tetragonal Pa₃Si (space group I4/mmm) was studied in r²SCAN, where its cell volume per atom equals 21.7 Å^3/atom.
Within r2SCAN+rVV10, triclinic Na₄W₅S₂₀ (space group P1) is found to have a bulk elastic modulus of 28 GPa.
Within r²SCAN, trigonal Rb₄InHf₂ZrSbO₁₂ (space group P3m1) is found to have a calculated minimum direct energy gap of 3.75 eV.
Within r²SCAN, monoclinic S₄O₁₁ (space group P2₁) is found to have a cell volume per atom of 15.3 Å^3/atom.
adelite CaMg(AsO₄)(OH) was studied in a hybrid's calculation of manganese's light (HSE06 ΔSCF on r2SCAN+U's structure, scaled to measurement), where its luminescence energy of divalent manganese equals 1.44 eV.
Within r²SCAN, the tetragonal AgSn₂Te₃(1 1 1) surface (space group P4/mmm) is found to have a surface energy γ of 0.26 J m-2.
The (001) surface of CsIr2B2 (space group I4/mmm) (another cut) was studied in r²SCAN, where its surface energy γ equals 0.65 J m-2.
Within r²SCAN, TbCoSi3 (space group I4mm) is found to have a formation enthalpy of -0.64 eV per atom.
Within r²SCAN, tetragonal ZnAl₂GeAs₄ (space group I4̄2m) is found to have a cell volume per atom of 22.7 Å^3/atom.
the orthorhombic TaNi(0 0 1) surface (space group Cmcm) (no spin) was studied in r²SCAN, where its work function Φ equals 4.61 eV.
Within r²SCAN, rhombohedral Ni₃Ga₃Ge₂ (space group R3̄m) is found to have a cell volume per atom of 14.2 Å^3/atom.
rhombohedral Al₂SeS (space group R3m) was studied in r²SCAN, where its cell volume per atom equals 24.4 Å^3/atom.